Computed values

## Nb2WCN2 (No. 38), (010) slab, 17.7 Å thin film
PBEsol results
work function: 3.49 eV

## HfO2 (No. 61), (001) slab, 10.2 Å thin film
PBE results
electron affinity: 3.59 eV
experiment: HfO2 (phase not stated): electron affinity 2.7 eV

## MgZnO2 (Pmma), Al substituting for Zn, 1 in 8
optB88-vdW results
remark: doubtful: it includes the strain energy of another functional's geometry
substitution energy: -2.11 eV

## AgCuNiSn (No. 216)
PBE results
elastic constant C44: 58.23 GPa

## InAlO3 (P63/mmc), (10-10) surface, 11.3 Å film
PBEsol results
surface energy: 1.08 J/m2

## ordered Ga0.5Al0.5P, (11-20) surface slab, ~8 Å thick ({110} of the parent cubic lattice), outermost P replaced by Sb
PBE results
remark: doubtful: the gap is so narrow that the bands may be crossed or inverted
calculated smallest direct gap: 0.444 eV

## Al4Te2SeS (No. 156), neutral Se-on-S antisite defect (Se_S), 32-atom supercell, elemental reference states
MACE-MPA-0 (machine-learned potential) results
remark: doubtful: it includes the strain energy of another functional's geometry
formation energy: 0.20 eV

## In4GaSb2As3 (Cm)
MACE-MPA-0+D3(BJ) (machine-learned potential) results
volume: 29.7 Å³/atom

## Te (Pm-3m), (001) surface, 6.4 Å film
PBE results
work function: 4.64 eV
experiment: Te (hexagonal, P3121): work function 4.95 eV

## monoclinic AlGaO3 (C2/m), (100) surface, 5.9 Å film
PET-MAD-S 1.6 (machine-learned potential) results
surface energy: 0.57 J/m2

## rhombohedral CrCl3
rev-vdW-DF2 results
volume: 21.8 Å³/atom
experiment: CrCl3 (P3212): volume 22.60 Å³/atom (diffraction)

## Na4SnO3 (No. 1)
LDA results
calculated widest gap near the Fermi level: 1.886 eV
calculated gap between filled and empty levels: 1.886 eV

## Ta2NbIr (No. 225), substitutional Hf on the Nb site (Hf_Nb), substitution level 1/8
r2SCAN results
substitution energy: 0.93 eV

## SnNbVS6 (No. 8), freestanding sheet, 1L
HSE06 results
net magnetic moment: 0.22 μB/atom

## HfTi2GeO8 (No. 21), neutral O vacancy (V_O) (next to 1 Hf and 2 Ti), 36-atom supercell, elemental reference states
PBE results
remark: doubtful: it includes the strain energy of another functional's geometry
formation energy: 5.35 eV

## Mg6ZnO7 (No. 166), substitutional N on the O site (N_O) (site 2 of 4), 14.3% N-doped
PBEsol results
remark: doubtful: the moment doesn't fit the electron count, so bands are partly filled on this k-mesh
net spin moment of the cell: 0.679 μB
largest spin moment on one atom: 0.466 μB

## EuGe2-type CaSi2
MACE-MPA-0 (machine-learned potential) results
volume: 21.2 Å³/atom
experiment: volume 22.25 Å³/atom (diffraction)

## Y4As3F3 (P2/m)
HSE06 results
calculated widest gap near the Fermi level: 0.693 eV
calculated gap between filled and empty levels: 0.693 eV

## ZrO2 (No. 137), substitutional Y on the Zr site (Y_Zr), substitution level 1/8
PBEsol results
lattice constant a: 3.629 Å
lattice constant c: 5.155 Å
mean distance from the doped site to its 4 nearest neighbours: 2.265 Å
change in volume per atom: 1.994 %

## LiMnF3 (No. 148)
PBEsol results
largest spin moment on one atom: 4.522 μB

## GeSb2Se4 (No. 160), freestanding sheet, 1L
LDA results
remark: doubtful
ionization energy: 4.98 eV

## Ti6Ir7Al16 (No. 225)
r2SCAN results
lattice constant a: 12.08 Å

## zinc-blende HgSe, (110) slab, 8.7 Å thin film
LDA results
electron affinity: 5.01 eV

## fluorite-type CoSi2 (Fm-3m), (111) surface, 18.4 Å film
LDA results
density of states within about 0.2 eV of the Fermi level: 0.475 states/eV per atom

## K2PtF6 (P-3), neutral F interstitial, 27-atom cell
PBEsol results
largest shift of a host atom: 0.767 Å

## Cd2SSe (P4/mmm), As substituting for S, 12.5% As
PBEsol results
lattice constant a: 3.921 Å
lattice constant c: 5.525 Å
mean distance from the doped site to its 6 nearest neighbours: 2.801 Å
change in volume per atom: 0.731 %

## ordered Ge1.5Si1.5N4 (No. 146), neutral N vacancy (V_N) (next to 3 Ge), supercell of 28 atoms
MS2 results
net spin moment of the cell: 1 μB
largest spin moment on one atom: 0.081 μB

## MoB4 (No. 71)
PET-OMat-S (machine-learned potential) results
lowest optical phonon at the zone centre (negative if imaginary): 391.7 cm⁻¹

## ScAlSe3 (No. 156)
LDA results
lowest optical phonon at the zone centre (negative if imaginary): 43.43 cm⁻¹

## WB4 (No. 71), neutral B vacancy (V_B), biaxially strained by +1.5% in the (001) plane, supercell of 40 atoms, tungsten-rich
PET-MAD-S 1.6 (machine-learned potential) results
formation energy: 1.86 eV

## Nb4V2C3N3 (No. 12), (100) slab, 9.1 Å thin film
PBE results
density of states within about 0.2 eV of the Fermi level: 0.449 states/eV per atom

## orthorhombic InS, (001) slab, 7.9 Å thin film
HSE06 results
ionization energy: 5.93 eV